First-principles data

PET-MAD-S 1.6 (machine-learned potential) gives monoclinic BaHfGe₂Cl in No. 9 (uniaxial [100] strain of +1.2%) a V/N of 25.9 Å³ per atom.
PET-MAD-S 1.6 (machine-learned potential) gives tetragonal strontium lanthanum gallate (SrLaGaO₄) in No. 107 (-1.5% (100) biaxial strain) a V/N of 13.0 Å³ per atom.
DFT-PBEsol predicts that tetragonal Sr₂InPO₆ in No. 123 has a V/N of 12.2 Å³ per atom.
PET-MAD-S 1.6+D3(BJ) (machine-learned potential) predicts that trigonal InGa₅N₆ in No. 157 has a V/N of 11.9 Å³ per atom.
PET-OMat-S+D3(BJ) (machine-learned potential) gives cubic LuYAl₂O₆ in No. 225 (under 8 GPa pressure) a V/N of 9.6 Å³ per atom.
DFT-PBE gives rhombohedral sodium tetrafluoroscandate (NaScF₄) in No. 166 a V/N of 12.7 Å³ per atom. In experiments on NaScF4 (P31), the volume is 12.50 Å³/atom (293 K, diffraction).
rSCAN gives tetragonal ordered Sr₂Mo₀.₅W₀.₅CrO₆ in No. 139 (remark: not the ground state; doubtful) a V/N of 12.1 Å³ per atom.
DFT (LDA) predicts that tetragonal ordered Zr₀.₅Ti₀.₅N in No. 123 has a V/N of 10.5 Å³ per atom.
MACE-MPA-0 (machine-learned potential) predicts that orthorhombic RbScOSe in No. 25 (remark: doubtful: it relaxed to a cell whose proportions differ from the given one's by over 8%) has a V/N of 27.3 Å³ per atom.
DFT-PBE predicts that monoclinic ordered Hf₀.₂₅Zr₀.₅Ti₀.₂₅O₂ in No. 6 (-3% (001) biaxial strain) has a V/N of 19.8 Å³ per atom.
PET-OMAD-S (machine-learned potential) gives mullite-type Bi₂Al₄O₉ (+2% (001) biaxial strain) a V/N of 12.3 Å³ per atom. As measured, unstrained Bi2Al4O9 (Pbam) has a volume of 11.90 Å³/atom (diffraction).
DFT-PBEsol gives rhombohedral ordered Sn₀.₂₅Si₀.₇₅ in No. 160 a V/N of 23.3 Å³ per atom.
DFT-PBEsol gives Na2ScBiSb in P4/nmm (at 2 GPa) a V/N of 28.1 Å³ per atom.
CHGNet 0.3.0 (machine-learned potential) predicts that orthorhombic HfWO₅ in No. 51 has a V/N of 13.0 Å³ per atom.
DFT-PBEsol predicts that BaSiSO6 in F-43m has a V/N of 10.4 Å³ per atom.
rev-vdW-DF2 predicts that Cr2OTeCl2 in Pmm2 has a V/N of 22.3 Å³ per atom.